Computed values

vdW-DF3-opt2 run on α-germanium telluride finished: formation energy = -0.11 eV per atom [measured: formation enthalpy -33.5 kJ/mol]
r²SCANh run on euclase (BeAlSiO₄(OH)) finished: bulk modulus = 161 GPa [measured: bulk modulus 159 GPa (euclase, single crystal, isothermal, pressure derivative assumed 4, static compression)]
revPBE run on LiMgVO₄ (Cmcm, orthorhombic) (remark: of the electrons alone, at long wavelengths) finished: refractive index = 1.87, birefringence = 0.0237
r²SCAN0 run on CeRu4P12 (Im-3) finished: theoretical band gap = 0.81 eV [measured: band gap 0.09 eV (filled skutterudite, resistivity)]
r2SCAN meta-GGA run on β-sodium ferrite finished: spin moment of Fe = 3.53 μB [measured: ordered moment 4.2 μB (β, for Fe, 290 K)]
vdW-DF-cx run on LaOs2 (P63/mmc) finished: volume = 18.8 Å³ per atom [measured: LaOs2 (Fd-3m): volume 19.29 Å³/atom (diffraction)]
r²SCAN+D4 run on BIBO (bismuth triborate) finished: lattice constant a = 7.184 Å, lattice constant b = 4.873 Å, lattice constant c = 6.499 Å, cell angle β = 104.91 degrees [measured: a = 7.12, b = 4.995, c = 6.508 Å (four-circle X-ray diffraction, on the paper's own axes)]
DFT (PBEsol) run on BaY₂ZnO₅ (Pnma, orthorhombic) finished: formation energy = -2.97 eV per atom